Computed values

[DFT-LDA] CaSnS2 (space group P4/nmm, No. 129), initial space group P21/m: computed smallest valence-to-conduction band gap at the same k-point = 0.473 eV
[HSE06+D3] C4S6 (space group P21/c), -2% biaxial strain in the (010) plane: computed smallest valence-to-conduction band gap at the same k-point = 2.542 eV, elastic strain energy = 0.478 meV atom⁻¹, mean in-plane normal stress in the tension-positive convention = -0.132 GPa
[HSE06 hybrid DFT] Al5P2AsSb2 (space group Imm2, No. 44), at p = 6 GPa: computed smallest valence-to-conduction band gap at the same k-point = 1.468 eV
[HSE06 hybrid DFT] InAl2P3 (space group C2/m, No. 12), at p = 1 GPa: computed smallest valence-to-conduction band gap at the same k-point = 1.301 eV
[BEEF-vdW] Sr2SiO4 (space group I4/mmm, No. 139): computed smallest valence-to-conduction band gap at the same k-point = 4.654 eV
[revTPSS] LiAgCrO4 (space group I-4, No. 82), uniaxially strained by +3.6% along [001], zero transverse strain: computed smallest valence-to-conduction band gap at the same k-point = 1.692 eV
[HSE06+D3] C4H20B4Cl2N2O6 (space group P-1, No. 2), at p = 3 GPa: computed smallest valence-to-conduction band gap at the same k-point = 5.334 eV
[HSE06 hybrid DFT] Na2Mg2AsP (space group P-4m2, No. 115), at the lattice parameters of Na2Cd2AsP: computed smallest valence-to-conduction band gap at the same k-point = 1.859 eV, hole eff. mass (directional harmonic avg.) = 0.330 m_0
[GW (G₀W₀@r2SCAN)] AgSnCl3 (space group P1, No. 1): computed smallest valence-to-conduction band gap at the same k-point = 4.836 eV
[DFT (PBEsol)] RbNbCl6 (space group C2/m, No. 12) (remark: doubtful: it relaxed to a cell whose proportions differ from the given one's by over 8%): computed smallest valence-to-conduction band gap at the same k-point = 2.097 eV
[DD-r2SCANH] C7H10N2O2 (space group P-1, No. 2), at p = 6 GPa: computed smallest valence-to-conduction band gap at the same k-point = 7.319 eV
[PBEsol0] Pb2SnS3 (space group Amm2, No. 38): computed smallest valence-to-conduction band gap at the same k-point = 1.647 eV
[HSE06 hybrid DFT] MgCd4S4Te (space group I-4m2, No. 119): computed smallest valence-to-conduction band gap at the same k-point = 1.624 eV
[DD-RSH-CAM] alpha-USrO4: computed smallest valence-to-conduction band gap at the same k-point = 5.063 eV
[HSE06 hybrid DFT] LiAgIn2Se4 (space group I-4, No. 82), biaxial ε∥ = -1%, (100) plane: computed smallest valence-to-conduction band gap at the same k-point = 1.806 eV, hole eff. mass (directional harmonic avg.) = 0.510 m_0, elastic strain energy = 0.747 meV atom⁻¹, mean in-plane normal stress in the tension-positive convention = -0.443 GPa
[TPSSh] Na2CdPbO4 (space group P2/m, No. 10): computed smallest valence-to-conduction band gap at the same k-point = 1.522 eV
[DFT (PBEsol)] TiBr2I2 (space group Cmmm, No. 65): computed smallest valence-to-conduction band gap at the same k-point = 0.264 eV
[evGW@r2SCAN] Pb7SnS8 (space group Fm-3m, No. 225) (remark: doubtful: the gap is so narrow that the bands may be crossed or inverted): computed smallest valence-to-conduction band gap at the same k-point = 0.089 eV
[MN12-SX] alpha-CF4, at p = 8 GPa: computed smallest valence-to-conduction band gap at the same k-point = 13.28 eV
[HSE06 hybrid DFT] B7N2P3As2 (space group R3m, No. 160): computed smallest valence-to-conduction band gap at the same k-point = 0.999 eV
[HSE06 hybrid DFT] RbCoO2 (space group P6_3/mmc, No. 194): computed smallest valence-to-conduction band gap at the same k-point = 4.052 eV, hole eff. mass (directional harmonic avg.) = 2.324 m_0
[HSE06 hybrid DFT] ordered Fe2Si1.5Ge1.5 (space group C222, No. 21), uniaxial strain ∥ [001]: -0.75%: computed smallest valence-to-conduction band gap at the same k-point = 0.737 eV
[r2SCAN meta-GGA] MgGeZn2O4 (space group I-42m, No. 121): computed smallest valence-to-conduction band gap at the same k-point = 1.783 eV
[DFT-LDA] WSBr4 (space group P-1, No. 2), at p = 1 GPa: computed smallest valence-to-conduction band gap at the same k-point = 1.259 eV
[SCAN0] HfS3 (space group P2_1/m, No. 11), uniaxial strain ∥ [010]: +0.5%: computed smallest valence-to-conduction band gap at the same k-point = 2.932 eV; vs observed: HfS3 (monoclinic ZrSe3-type, P21/m): smallest direct gap = 2.3 eV (nanostructure, UV-vis-NIR absorption)
[DD-RSH-CAM] ordered Cd0.25Zn0.75Se (space group I-42m, No. 121): computed smallest valence-to-conduction band gap at the same k-point = 2.524 eV; vs observed: Cd0.25Zn0.75Se (alloy, F-43m): band gap = 2.46 eV (film, 15 K, photoluminescence)
[HSE06 hybrid DFT] Li4WO5 (space group I4, No. 79) (remark: doubtful: two programs disagree under PBEsol): computed smallest valence-to-conduction band gap at the same k-point = 5.034 eV; vs observed: Li4WO5 (P-1): band gap = 4.12 eV (powder, UV-Vis diffuse reflectance)
[ωB97X] Hg5ZnSe5Te (space group P3, No. 143): computed smallest valence-to-conduction band gap at the same k-point = 4.129 eV
[HSE06 hybrid DFT] La3CuSiSe7 (space group P6_3, No. 173): computed smallest valence-to-conduction band gap at the same k-point = 2.515 eV
[HSE06 hybrid DFT] GeBi2Sb2Se7 (space group P-3m1, No. 164): computed smallest valence-to-conduction band gap at the same k-point = 0.587 eV, hole eff. mass (directional harmonic avg.) = 0.246 m_0
[HSE06 hybrid DFT] SnPb4S2Te3 (space group I4mm, No. 107), biaxial ε∥ = -0.8%, (001) plane: computed smallest valence-to-conduction band gap at the same k-point = 0.271 eV, elastic strain energy = 0.836 meV atom⁻¹, mean in-plane normal stress in the tension-positive convention = -1.036 GPa
[MS0] BPH5Br (space group Cmc2_1, No. 36): computed smallest valence-to-conduction band gap at the same k-point = 5.599 eV